Calculated properties

N2 Nb1 Zr1 (space group R-3m)
functional: DFT (r2SCAN)
bulk elastic modulus: 291 GPa

O31 Ta4 W7 (space group Cm)
functional: DFT (r2SCAN)
magnetic moment: 0.0 μB per atom

BeAl2GeN4 (space group Pmn21)
functional: evGW0 from r²SCAN
evGW0 direct band gap: 6.07 eV

Hg1 O5 Ti2 (space group P-1)
functional: r²SCANh
calculated Eg: 4.4 eV

Al2 Li6 Si1 (space group P-3m1)
functional: DFT (r2SCAN)
ΔHf: -0.2 eV atom⁻¹

O2 Po1 (space group Fm-3m), without spin polarization
functional: hybrid DFT (HSE06)
calculated Eg: 2.6 eV

F1 O1 Ti1 (space group P2_1/c)
functional: r²SCAN+rVV10
remark: the magnetic order is undecided
maximum local moment m_max: 0.68 Bohr magnetons
net magnetization: 0.34 T
abs(P(EF)): 100 %
lowest energy among non-FM spin configurations, referenced to FM: 2 meV per magnetic atom

Sb2 Sn1 (space group P-3m1)
functional: r²SCAN+rVV10
theoretical density: 7.02 g/cc
energy relative to competing phases: 44 meV per atom
cohesive energy: 2.98 eV atom⁻¹
electronic density of states at the Fermi level N(EF): 0.50 per eV per atom

Co1 Ge1 Pa1 (space group F-43m), temperature: 900, bands: hse06, carriers: holes, doping: 19
functional: perturbation theory (r²SCAN)
high-frequency dielectric constant ε∞ used in the AMSET calculation: 28.9

Bi1 In1 Se2 (space group R-3m)
functional: hybrid DFT (HSE06)
magnetic moment: 0.0 μB per atom

La2MgSiO6 (space group R-3), (10-14) surface
functional: DFT-PBEsol
surface energy: 1.2 J/m^2

Ag2 Al1 In1 Te4 (space group I-4), gap: HSE06, wavelength: 248, period: 100, width: 30, height: 150
functional: r²SCAN with the gap of HSE06, with independent particles
Re(ñ) of the film at 248 nm: 2.78
k (film, λ = 248 nm): 2.07

HfTi2Nb4Mo (space group R3m)
functional: DFT (r2SCAN)
calculated Eg: 0.0 eV

TiVW2C4 (space group P-3m1)
functional: DFT (r2SCAN)
bulk elastic modulus: 336 GPa

MgSb2(BF4)2F6 (space group R3)
functional: r²SCAN+rVV10
V/N: 13 Å^3/atom

Au1 Si3 Sr2 (space group Pmma)
functional: Meep, on r²SCAN
wire grid polariser extinction ratio (ER) at 365 nm: 29.0 dB
wire grid polariser transmission at 365 nm: 65 %

Fe4 O5 (space group Cmcm)
functional: r²SCAN+U
bulk elastic modulus: 189 GPa
experimental value: bulk modulus = 190 GPa (single-crystal and powder X-ray diffraction in neon)

K2Cu3Se3 (space group Cmcm), (041) surface
functional: r²SCAN+rVV10
remark: perhaps lowered by a distortion
surface energy: 0.3 J/m^2

LaY2Zr6N9 (space group I4/mmm)
functional: DFT (r2SCAN)
ΔHf: -1.8 eV atom⁻¹

O6 Pt2 V1 (space group I4/m), temperature: 300, grain: 50
functional: Boltzmann equation in PET-OMat, on a structure that the potential relaxed and DFT didn't
direction-averaged κL for 50 nm grains at 300 K from the phonon BTE with an MLIP: 6.90 W m-1 K-1

As1 Pt4 S7 (space group P2/m)
functional: DFT (r2SCAN)
shear modulus of elasticity: 32 GPa
Young's modulus (Y): 81 GPa

Ge1 Nb1 Sb1 (space group P4/nmm), spin-orbit: if heavy
functional: the Boltzmann equation for a metal (r²SCAN, scaled by Ziman's formula, with PBEsol's spin-orbit correction)
electrical resistivity due to phonon scattering at 77 K in the Ziman approximation, using r2SCAN with any correction for spin-orbit interaction: 5.89 μΩ·cm

Na2AgAlAs2 (space group Ibam)
functional: hybrid DFT (HSE06)
frequency of the highest optical mode at Γ calculated with the HSE06 hybrid functional, neglecting LO–TO splitting: 356 1/cm
band strength A of the most intense infrared absorption with the HSE06 hybrid functional: 507 km/mol per formula unit
ΣI_IR/V (all modes, HSE06): 11.52 km/mol per Å³
HSE06 IR intensity ratio I_max/ΣI: 34 %
strongest IR-active phonon frequency from the HSE06 hybrid functional: 264 1/cm

Ca1 Fe2 K1 Na2 O12 P3 (space group C2/c)
functional: r²SCAN+U
calculated smallest direct gap: 3.21 eV

Al1 Bi1 Mg1 Te1 (space group R3m)
functional: hybrid DFT (HSE06)
calculated smallest direct gap: 0.97 eV

Br4 Mo1 Tl1 (space group P2_1/c)
functional: DFT (r2SCAN)
theoretical density: 5.43 g/cc
energy relative to competing phases: 13 meV per atom
cohesive energy: 3.03 eV atom⁻¹

In3 N4 Sn1 Y4 (space group P4/nmm)
functional: DFT (r2SCAN)
ΔHf: -1.2 eV atom⁻¹

Ac2Cd3Al5 (space group P-4m2)
functional: DFT (r2SCAN)
bulk elastic modulus: 65 GPa

Ca1 La1 Nd2 Te4 (space group P4/mmm)
functional: DFT (r2SCAN)
shear modulus of elasticity: 28 GPa
Young's modulus (Y): 71 GPa

C3 Ga1 Hf1 In1 Ti4 (space group R3m)
functional: DFT (r2SCAN)
bulk elastic modulus: 153 GPa

I3 Lu1 (space group R-3c)
functional: DFT (r2SCAN)
shear modulus of elasticity: 14 GPa
Young's modulus (Y): 34 GPa

B2 Mo1 (space group R-3m)
functional: DFT-PBEsol
shear modulus of elasticity: 203 GPa
Young's modulus (Y): 502 GPa
experimental value: B2 Mo1 (phase not stated): Young's modulus = 569 GPa